Calculated properties

| Compound | Space group | Case | Functional | Remark | Result | observed |
|---|---|---|---|---|---|---|
| BiGaO2S | P4mm | - | MACE-MPA-0 (machine-learned potential) | - | elastic constant C44 25.16 GPa; VRH Poisson's ratio 0.322; longitudinal sound velocity vl (polycrystalline) 4.699 km s⁻¹; polycrystalline transverse sound velocity 2.410 km s⁻¹; ΘD (elastic) 316.8 K | - |
| NaSr2InI6 | R3 | - | r2SCAN meta-GGA | - | harmonic mean of the directional hole effective masses 6.132 m0; Γ-point frequency of the computational cell's topmost phonon branch 128.3 cm-1 | - |
| MgHg2Se3 | Cm | - | HSE06 hybrid DFT | - | lattice parameter a 4.333 angstrom; cell parameter along the b axis 12.93 angstrom; c lattice constant 6.079 angstrom; calculated density 6.460 g/cm3; mean distance to the closest neighbouring atom 2.612 angstrom; average bond length from Se to its 4 closest atoms 2.642 angstrom | - |
| Nb3W5 | Im-3m | - | rMS-RPBEl | - | DOS near EF (about ±0.2 eV) 0.460 states/eV per atom | - |
| AlIn3O4Cl4 | Fmm2 | - | HSE06+D3(BJ) | - | theoretical VBM–CBM gap 4.4 eV | - |
| ReCrB2 | Amm2 | - | r2SCAN+rVV10 | - | DOS near EF (about ±0.2 eV) 0.564 states/eV per atom; mean Fermi velocity ⟨vF⟩ 4.511 10⁵ m/s | - |
| SrMg4S3O2 | Cm | - | DFT (PBEsol) | - | harmonic mean of the directional hole effective masses 0.757 m0; Γ-point frequency of the computational cell's topmost phonon branch 486.4 cm-1 | - |
| Cs2AuI | R3m | - | DFT (PBEsol) | - | effective mass of electrons 0.39 m0 | - |
| MgGeSnS3 | P3m1 | - | r2SCAN meta-GGA | - | theoretical min. direct gap 0.623 eV | - |
| SrFeCoSi2 | I-4m2 | +0.75% biaxial strain in the (001) plane | HSE06 hybrid DFT | - | DOS near EF (about ±0.2 eV) 0.294 states/eV per atom; strain energy 1.632 meV/atom; mean in-plane stress σ∥ (positive = tensile) 2.056 GPa | - |
| Ca3SeC3 | P-6m2 | -1.5% uniaxial strain along [0001] | HSE06 hybrid DFT | without LO-TO splitting | highest optical phonon frequency at Γ 1771 cm-1 | - |
| ZnIn2Se4 | Fd-3m | - | HSE06 hybrid DFT | - | theoretical min. direct gap 1.279 eV | ZnIn2Se4 (alloy, I-42m): smallest direct gap = 1.82 eV |